Calculated properties

formula  space group  case  theory  result  observed
hexagonal SnY4N2S  P-6m2, no. 187  -  GGA-PBEsol  bulk modulus 112 GPa  -
Ag4IrCu  I422  on the lattice of Mg4IrCu  r²SCAN  lowest optical-branch frequency at the BZ center (negative for an imaginary mode) 29.34 1/cm  -
monoclinic Cs2SiS3  C2/m, no. 12  uniaxial strain ∥ [010]: -0.75%  SCAN0  computed minimum direct energy gap 5.014 eV  -
tetragonal SnAu2Y  I4/mmm, no. 139  -  AM05  formation energy -0.7 eV atom⁻¹  -
monoclinic SrBa3C8  C2, no. 5  -  r²SCAN+D3(BJ)-ATM  mean clamped-ion dielectric constant 3.385; mean long-wavelength refractive index 1.840  -
tetragonal Ag2MgGeS4  I-4, no. 82  -  HSE  computed minimum direct energy gap 2.462 eV  -
rhombohedral PtNiF6  R-3, no. 148  biaxially strained by -1.5% in the (10-10) plane  PBEsol+DMFT  maximum long-time d-shell magnetic moment in the paramagnetic phase 1.915 μB; largest equal-time local magnetic moment of any d shell 1.940 μB  -
tetragonal Pb5Sb2OTe  P4/mmm, no. 123  -  r²SCAN+rVV10  density of states N(E) averaged over approximately EF ± 0.2 eV 0.113 states/eV per atom  -
CdZn3Se4  P-4m2  -1.5% biaxial strain in the (110) plane  HSE  computed minimum direct energy gap 2.011 eV; energy difference ΔE with respect to the unstrained lattice 2.485 meV atom⁻¹; mean in-plane stress (negative in compression) -1.098 GPa  CdZn3Se4 (alloy, F-43m): band gap 2.46 eV (film, 15 K, photoluminescence)
monoclinic ZrLiNaSe3  C2/m, no. 12  -  GGA-PBEsol  formation energy -1.3 eV atom⁻¹  -
orthorhombic GaInCr2O8  Imm2, no. 44  -  HISS  cell volume per atom 10 Å3/atom  -
monoclinic In3Sc6PN2  C2/m, no. 12  -  SOGGA11  density of states N(E) averaged over approximately EF ± 0.4 eV 0.490 states/eV per atom; alloy formation enthalpy from the R-3m parent compounds Sc2InN and Sc2InP 39.47 meV atom⁻¹  -